Simulation summary

Within RPBE, SnTe$_{2}$Zn in No. 166 (remark: doubtful: it includes the strain energy of another functional's geometry) is found to have a formation energy from the elements of -0.2 eV atom⁻¹.
Measurements on NaCuSe (P4/nmm) find a = 4.1, c = 6.82 Å (diffraction). NaCuSe in P4/nmm was studied in GGA-PBEsol, where its lattice constant a equals 4.027 Å, its c equals 6.813 Å, its D$_{calc}$ equals 4.976 g/cc and its nearest-neighbor distance averaged over all atoms equals 2.661 Å.
CaTlNiO4 in P212121 was studied in PBE+U, where its net magnetization equals 0.0 μB per atom.
Within MACE-MPA-0 (machine-learned potential), TaW2Cr2 in I4/mmm is found to have a Hill shear modulus of 94.85 GPa, a VRH-averaged elastic modulus E of 256.6 GPa, an elastic stiffness coefficient c$_{11}$ of 477.1 GPa, an elastic stiffness coefficient c$_{12}$ of 202.6 GPa, an elastic stiffness coefficient c$_{13}$ of 198.4 GPa and an elastic stiffness coefficient c$_{33}$ of 463.7 GPa.
Ba3Ti2SnO9 in Cmmm was studied in GGA-PBE (remark: without LO-TO splitting), where its top zone-centre optical mode equals 688 cm^-1.
NiAs-type molybdenum mononitride in No. 194 (+1.5% biaxial strain in the (11-20) plane) was studied in r2SCAN meta-GGA, where its density of states within about 0.2 eV of the Fermi energy equals 0.484 states/eV per atom, its Fermi-surface average of v$_{F}$ equals 6.858 10⁵ m/s, its E$_{strain}$ equals 10.29 meV atom⁻¹ and its mean in-plane stress (negative in compression) equals 10.96 GPa.
Within GGA-PBEsol, AlGa$_{3}$N$_{4}$ in No. 38 (+2% uniaxial strain along [010]) is found to have an electron band mass of 0.19 m₀.
In the lab, InAs (F-43m) shows a formation enthalpy of -58.6 kJ/mol (298 K). indium arsenide (InAs) in No. 123 was studied in GGA-PBEsol, where its formation energy from the elements equals 0.2 eV atom⁻¹.
As measured, Al0.5In0.5P (alloy, F-43m) has a smallest direct gap of 2.69 eV (film, 5 K). CuPt-ordered AlInP$_{2}$ in No. 160 was studied in HSE06@PBE, where its calculated direct gap E$_{g}$,dir equals 2.156 eV.
A sheet of In2S3 was studied in GGA-PBE, where its ionization energy equals 6.9 eV.
FeNiPdPt in No. 65 (+0.75% biaxial strain in the (001) plane) was studied in GGA-PBE, where its maximum distance from Ni to its first-shell neighbors equals 2.838 Å and its relative change in the (001) interplanar spacing equals -0.583 %.
Within PBE+SOC, half-Heusler TiPtGe in F-43m (+0.8% biaxial strain in the (001) plane) is found to have a harmonic mean of the directional hole effective masses of 0.667 m₀.